Calculated properties

Task: estimate the vdW-DF3-opt1 result for cubic ZrCoZnIn in F-43m, no. 216.
Answer: calculated band gap 0.00 eV

Task: estimate the HSE result for orthorhombic Nb4Au in Fmmm, no. 69.
Answer: calculated band gap 0.00 eV

Task: estimate the GGA-PBEsol result for orthorhombic Sn3PbSi2 in Imm2, no. 44 ((100) plane strained biaxially by +3.6%).
Answer: calculated band gap 0.00 eV

Task: estimate the DD-RSH-CAM result for tetragonal AcCuOTe in P4/nmm, no. 129 (+2% biaxial (001) strain at constant perpendicular cell length).
Answer: calculated band gap 2.72 eV

Q: What does HSE give for orthorhombic Ba2SrY in Cmmm, no. 65?
A: The calculated band gap is 0.00 eV.

Q: What does WC give for orthorhombic Cu2CdSiS4 in Pmn2_1, no. 31 (-0.75% axial strain in the [010] direction)?
A: The calculated band gap is 1.22 eV.
As measured, unstrained Cu2CdSiS4 (wurtz-stannite, Pmn21) has a band gap of 2.45 eV (300 K, indirect).

Q: What does mBJ give for rhombohedral Li2YO6I in R-3, no. 148 (under 12 GPa)?
A: The calculated band gap is 5.01 eV.

Task: estimate the OFR2 result for trigonal Ge2SnS2Te in P3m1, no. 156.
Answer: calculated band gap 0.40 eV

Task: estimate the HSE result for cubic IrRhZnSn in F-43m, no. 216.
Answer: calculated band gap 0.00 eV

Q: What does GGA-PBEsol give for orthorhombic Ca2Co2BSi in Immm, no. 71 ((100) plane strained biaxially by -1%)?
A: The calculated band gap is 0.00 eV.

Q: What does HSE give for cubic LaCu4In in F-43m, no. 216 ((001) plane strained biaxially by +1%)?
A: The calculated band gap is 0.25 eV.

Q: What does HSE give for SnSi3 in Pmma (-1% uniaxial strain along [001])?
A: The calculated band gap is 0.00 eV.

Task: estimate the HSE result for body-centered tetragonal In (-0.8% axial strain in the [110] direction).
Answer: calculated band gap 0.00 eV
Measurements on unstrained In (I4/mmm) find a band gap of 0 eV (a metal, no gap).

Q: What does DD-r2SCANH give for 2H-MoTe2 in P6_3/mmc, no. 194 (-1% axial strain in the [0001] direction)?
A: The calculated band gap is 1.07 eV.
Measurements on unstrained MoTe2 (2H, P63/mmc) find a band gap of 1.0 eV.

Q: What does r2SCAN+SOC give for trigonal Ta4Nb2C3 in P31m, no. 157?
A: The calculated band gap is 0.00 eV.

Q: What does HSE give for rhombohedral Sc2InS in R-3m, no. 166?
A: The calculated band gap is 0.00 eV.

Task: estimate the HSE06+D3(BJ) result for rhombohedral Y3N2 in R-3m, no. 166.
Answer: calculated band gap 0.00 eV

Task: estimate the GGA-PBEsol result for orthorhombic ZrSSe in Pnma, no. 62.
Answer: calculated band gap 0.61 eV
Measurements on ZrSSe (P-3m1) find a band gap of 1.46 eV (single crystal, n-type, approximate).

Q: What does HSE give for In5As2Sb3 in R3m?
A: The calculated band gap is 0.00 eV.
In experiments on InAs0.4Sb0.6 (alloy, F-43m), the optical gap is 0.1 eV (298 K, approximate composition of gap minimum; may be raised by Moss-Burstein shift, optical absorption).

Task: estimate the HSE result for orthorhombic TiSiO4 in Cmmm, no. 65.
Answer: calculated band gap 2.67 eV

Q: What does B1WC give for B4PAsSb2 in Pmm2 (at 3 GPa)?
A: The calculated band gap is 1.02 eV.

Q: What does r²SCAN give for tetragonal InGa2Al in P4/mmm, no. 123?
A: The calculated band gap is 0.00 eV.

Q: What does r2SCAN+D4 give for monoclinic Rb4HClBr2 in P2/m, no. 10 (-3% axial strain along [001] at fixed cross-section)?
A: The calculated band gap is 4.14 eV.

Q: What does HSE06+D3(BJ) give for BSe in R-3m (-1% biaxial strain in the (0001) plane)?
A: The calculated band gap is 2.76 eV.